Computed values

| Crystal | Symmetry | System | Method | Remark | Result | measured |
|---|---|---|---|---|---|---|
| YCoSn | Pnma | no spin | r²SCAN | - | mean atomic volume 20.1 Å³ per atom | - |
| Li2In2SiSe6 | Cc | (11-1) surface | r²SCAN | may be polar | γ_surf 0.35 J/m2 | - |
| full-Heusler Ni2HfSn | Fm-3m | elements: metals | r²SCAN | - | E_form of the lowest-energy stoichiometric antisite pair 2.79 eV | - |
| monoclinic Hf₂Sb₃Te | Cm | (201̄) facet | r2SCAN+rVV10 | - | γ_surf 0.77 J/m2 | - |
| ZrCoSn | P-62m | (11-21) surface | r²SCAN | on the ZrCo side of (11−21), with the saddle 0.41 eV below the gas | kinetic barrier to dissociative adsorption of NH₃ gas with the r2SCAN meta-GGA 0.00 eV | - |
| monoclinic CuZnGaSe₃ | Cm | - | HSE06 | - | mean atomic volume 22.5 Å³ per atom | - |
| YGa | Cmcm | no spin | r2SCAN+rVV10 | - | crystal density 5.57 g cm⁻³; cohesive energy E_c 4.46 eV per atom; N(E_F) 0.828 per eV per atom | - |
| trigonal LiSmCu₂P₂ | P3̄m1 | - | GGA-PBEsol | - | f-electron excitation energy to the unoccupied bands in the Hubbard-I approximation 5.8 eV | - |
| trigonal Sc₃Sb₂S | P3̄m1 | - | r²SCAN | - | shear modulus 48 GPa; Young's modulus of elasticity 120 GPa | - |
| monoclinic Li₃PaS₄ | P2/c | - | r2SCAN+rVV10 | - | crystal density 4.13 g cm⁻³; formation energy ΔE_cp relative to the most competing phases -64 meV/atom; cohesive energy E_c 4.67 eV per atom | - |
| La2AlGe2 | Immm | (121) surface | r2SCAN+rVV10 | - | workfunction 3.15 eV | - |
| In6Se7 | P21/m | - | HSE06 | - | computed direct gap E_g^dir 0.31 eV; computed SOC-corrected band gap 0.30 eV | smallest direct gap 0.77 eV (300 K, microthermoreflectance), band gap 0.77 eV (20 K, microtransmittance) |
| Cd3InSbTe3 | R3m | - | r2SCAN+rVV10 | - | formation energy from the elements -0.39 eV per atom | - |
| rhombohedral ZrSiO₃ | R3̄ | - | r2SCAN+U+rVV10 | - | mean atomic volume 12.1 Å³ per atom | - |
| tetragonal Rb₂MgGeTe₄ | I4̄2m | - | r²SCAN | - | mean atomic volume 35.9 Å³ per atom | - |
| θ-tantalum mononitride | P6̄m2 | (101̄0) facet | RPBE | - | E_ads(H) from RPBE -1.101 eV | - |